Calculated properties

SevenNet-0 (machine-learned potential) run on chalcopyrite CdSiP2 finished: V/N = 22 Å^3/atom
r2SCAN meta-GGA run on Sr2V2O7 (C2/m), Ta-for-vanadium substitution (Ta_V), 1-in-6 replacement finished: energy of substitution = -0.9 eV
HISS run on kesterite Cu2ZnGeS4, Ru-for-Zn substitution (Ru_Zn), 1-in-4 replacement (remark: doubtful: the run may have ended in a false, metastable or unconverged electronic or spin state) finished: theoretical maximum gap around the Fermi energy = 0.995 eV, theoretical energy of the lowest unoccupied state relative to the highest occupied state = 0.000 eV; vs experimental value: undoped Cu2ZnGeS4 (I-4): band gap = 2.25 eV (single crystal, spectroscopic ellipsometry at room temperature)
DFT (PBEsol) run on Ta2Nb4Si5 (C2/c), neutral Nb antisite on the Ta site (Nb_Ta), 44-atom supercell finished: DOS within ~0.4 eV of EF = 0.509 states/eV per atom
r2SCAN+SOC run on WMoSiGe3 (Cm), (010) surface, 9.8 Å film finished: work function Φ = 4.8 eV
r2SCAN meta-GGA run on TiPd5Si (P4/mmm), neutral Ti-on-Si antisite, 28-atom cell, from the pure elements finished: ΔEf = 1.4 eV
PET-OMat-S (machine-learned potential) run on Sc3PdCu8 (P3m1), neutral Pd antisite on the Cu site (Pd_Cu) (site 1 of 4), 36-atom cell, chemical potentials of the pure elements finished: ΔEf = -0.8 eV
HSE06 hybrid DFT run on Lu2ZrO5, (001)-cut slab, ~11 Å thick, indexed on the ordered crystal's axes, outermost Lu replaced by Y finished: theoretical energy band gap = 4.4 eV
optB86b-vdW run on CrMnSe4 (P2/m), two-dimensional crystal, 2-layer finished: net magnetic moment μ = 0.9 Bohr magnetons per atom
HSE06 hybrid DFT run on Ru3PtPd2Si3 (Pm), Zn-for-Pt substitution (Zn_Pt), 1-in-4 replacement (remark: doubtful: it includes the strain energy of another functional's geometry) finished: energy of substitution = 1.1 eV
r2SCAN meta-GGA run on ordered InP0.625As0.375 (P3m1), neutral In antisite on the P site (In_P) (site 1 of 5), 48-atom supercell (remark: doubtful: the moment doesn't fit the electron count, so bands are partly filled on this k-mesh) finished: total magnetic moment per cell = 1.556 Bohr magnetons, largest local magnetic moment (spin contribution) = 0.223 Bohr magnetons
HSE06 hybrid DFT run on Ni3Fe(11-20) surface (R-3m), 3.7 Å slab (remark: doubtful: the run may have ended in a false, metastable or unconverged electronic or spin state) finished: net magnetic moment μ = 1.5 Bohr magnetons per atom